Q: What does r²SCAN-L give for KFeS3 (space group R-3m, rhombohedral)?
A: The volume is 21.2 Å3/atom.

Task: estimate the GGA-PBEsol result for Sn2SiGe (space group P63mc).
Answer: volume 27.6 Å3/atom

Task: estimate the PET-MAD-S 1.6+D3(BJ) (machine-learned potential) result for ordered CdS0.4Se0.6 (space group R3m, rhombohedral).
Answer: volume 26.9 Å3/atom

Task: estimate the r²SCAN+rVV10 result for lutetium scandate (space group Pnma, orthorhombic).
Answer: volume 11.8 Å3/atom

Q: What does GGA-PBEsol give for YRh2B2C (space group I4/mmm)?
A: The volume is 12.0 Å3/atom.

Q: What does r²SCAN give for W4Co8NiPt3 (space group I4/mmm, tetragonal)?
A: The volume is 12.4 Å3/atom.

Task: estimate the HSE06 result for KRb2TiCl6 (space group R-3, rhombohedral).
Answer: volume 31.1 Å3/atom

Task: estimate the GGA-PBEsol result for CoNiAgAl3 (space group I4/mmm, tetragonal).
Answer: volume 13.0 Å3/atom

Q: What does MACE-MPA-0 (machine-learned potential) give for Ca2IrRhO6 (space group C2/m, monoclinic)?
A: The volume is 11.6 Å3/atom.

Measurements on YPo (Fm-3m) find a volume of 30.53 Å³/atom (diffraction).
Task: estimate the rev-vdW-DF2 result for YPo (space group Fm-3m, cubic).
Answer: volume 31.7 Å3/atom

Task: estimate the GGA-PBEsol result for SrCuAsF (space group P4/nmm).
Answer: volume 17.6 Å3/atom

Task: estimate the GGA-PBEsol result for ordered Rb0.5Na0.5PbSb0.25As0.75 (space group Cm, monoclinic).
Answer: volume 32.4 Å3/atom

Task: estimate the r²SCAN+D3(BJ) result for HfZrSnSe6 (space group R3, rhombohedral).
Answer: volume 26.0 Å3/atom

As measured, KAs (P212121) has a volume of 31.13 Å³/atom (293 K, diffraction).
Q: What does PET-OMAD-S (machine-learned potential) give for KAs (space group P212121, orthorhombic)?
A: The volume is 30.8 Å3/atom.

Q: What does vdW-DF-cx give for SrCaSe4 (space group P4/nbm)?
A: The volume is 25.9 Å3/atom.

In the lab, NbSn2 (Fddd) shows a volume of 22.19 Å³/atom (diffraction).
Q: What does SG4 give for NbSn2 (space group Fddd, orthorhombic)?
A: The volume is 21.8 Å3/atom.

Q: What does HSE06 give for ordered Ga0.5Al0.5P0.5As0.5 (space group P3m1, trigonal)?
A: The volume is 21.6 Å3/atom.

Task: estimate the N12 result for K4Ag2SbBi (space group Amm2).
Answer: volume 35.2 Å3/atom

Q: What does GGA-PBEsol give for NbCoGe (space group P63mc, hexagonal)?
A: The volume is 14.2 Å3/atom.

Q: What does SevenNet-l3i5 (machine-learned potential) give for Cs2K2CdAsP (space group R3m)?
A: The volume is 43.6 Å3/atom.

Q: What does r²SCAN give for ordered Nb3Mo0.25W0.75 (space group I4/mmm, tetragonal)?
A: The volume is 17.3 Å3/atom.

Task: estimate the AM05 result for Li3Ag2O4 (space group C2/m, monoclinic).
Answer: volume 11.1 Å3/atom

Q: What does LDA give for InAlGaBP4 (space group Pm, monoclinic)?
A: The volume is 18.8 Å3/atom.

Q: What does GGA-PBEsol give for KTiS2 (space group R3m, rhombohedral)?
A: The volume is 19.8 Å3/atom.